Computed values

[r²SCAN+D4] Cd2ZnS2Te in Imm2: volume = 26 Å³/atom
[DFT-HSE06] La2Sc3In2N7 in R3m: theoretical band gap = 1.3 eV
[HLE16] beta-Ca3N2: mean electronic relative permittivity = 5.372, long-wavelength refractive index (mean over directions) = 2.318
[DFT-HSE06] La4Zr4Bi3Pb in I4mm, tetragonal: density of states within about 0.4 eV of the Fermi level = 0.761 states/eV per atom, energy of mixing from LaZrBi and LaZrPb in the P4/nmm structure = -2.657 meV/atom
[Tersoff (force field)] GaAs, under biaxial strain of +1% in the (110) plane: energy relative to the unstrained cell = 1.931 meV/atom, mean in-plane stress, positive in tension = 1.367 GPa
[DFT-PBEsol] Li2SnPbBr6 in Pm, monoclinic: formation energy = -1.2 eV/atom
[rev-vdW-DF2] MgCd2Zn3S6 in Pmm2, orthorhombic: theoretical band gap = 1.6 eV
[DFT-r2SCAN] Sr2CdO3 in Immm: lattice constant a = 3.536 Å, lattice constant b = 5.059 Å, lattice constant c = 10.51 Å, density = 5.928 g/cm³, mean distance to the nearest neighbour = 2.443 Å
[DFT-PBEsol] InAl2NP2 in Cm, monoclinic (remark: without LO-TO splitting): highest zone-center phonon = 631 cm-1
[DFT (LDA)] SnGeSeTe in R3m, rhombohedral (remark: doubtful: the gap is so narrow that the bands may be inverted): electron effective mass = 0.09 m_e
[DFT (LDA)] Al3P2Sb in I-4m2, tetragonal, under biaxial strain of +2% in the (001) plane: energy relative to the unstrained cell = 5.895 meV/atom, mean in-plane stress, positive in tension = 2.087 GPa
[DFT-r2SCAN] Hg4SiGe3Te4 in P3m1, trigonal, under biaxial strain of -1.5% in the (0001) plane: strain normal to the (0001) plane = 2.023 %
[DFT-r2SCAN] SrNiSi in P4/nmm, tetragonal, under biaxial strain of +1% in the (001) plane: lattice constant a = 4.023 Å, lattice constant c = 8.810 Å, density = 4.061 g/cm³, mean distance to the nearest neighbour = 2.599 Å, shortest distance from Sr to its first shell of neighbours = 3.226 Å, longest distance from Sr to its first shell of neighbours = 3.291 Å
[DFT-HSE06] Pb6ZnSTe6 in R3m, rhombohedral (remark: doubtful: the cells may differ in a second way, such as a distortion that only some of them made, so their differences needn't come from the stated change): mean distance to the nearest neighbour = 3.049 Å, lattice constant a = 4.459 Å, mean distance from the Zn site to its 6 nearest neighbours = 3.012 Å
[PBEsol+DMFT] MgNiO2 in Pmmm, orthorhombic, -4.5% axial strain in the [001] direction: largest lasting moment of a d shell in the paramagnet = 1.870 μB, largest instantaneous moment of a d shell = 1.903 μB
[DFT-PBEsol] Sn3Ge3N8 in R-3m, rhombohedral (remark: doubtful): static dielectric constant = 17
[SevenNet-0 (machine-learned potential)] Pb4SbBiO in I4mm, tetragonal (remark: doubtful: it relaxed to a cell whose proportions differ from the given one's by over 8%): volume = 30 Å³/atom
[SG4] CdMgSe2 in Pmc21 (remark: without LO-TO splitting): highest zone-center phonon = 285 cm-1
[DFT-PBEsol] calcite-type GaBO3 in R-3c, rhombohedral, +0.8% axial strain in the [0001] direction: lattice constant a = 4.583 Å, lattice constant c = 14.29 Å, density = 4.928 g/cm³, mean distance to the nearest neighbour = 1.506 Å, shortest distance from O to its first shell of neighbours = 1.382 Å, longest distance from O to its first shell of neighbours = 1.382 Å [lab value: unstrained GaBO3 (R-3c): a = 4.571, c = 14.192 Å (single crystal, 293 K, single-crystal X-ray diffraction)]
[PET-OMat-S (machine-learned potential)] WV2N in C2/m, monoclinic (remark: without LO-TO splitting): highest zone-center phonon = 699 cm-1
[PBEsol+D3(BJ)] Zn2HgAsI3 in Pm, monoclinic: electron effective mass = 0.14 m_e
[EAM (force field)] AgTi4 in I4/mmm, tetragonal: lowest optical phonon at the zone centre (negative if imaginary) = 82.58 cm⁻¹
[AFQMC] GaSb: cohesive energy = 3.119 eV/atom [lab value: cohesive energy = 2.96 eV per atom (heats of formation)]
[DFT-PBEsol] W2Ru3Ag3 in Amm2, orthorhombic: formation energy = 0.4 eV/atom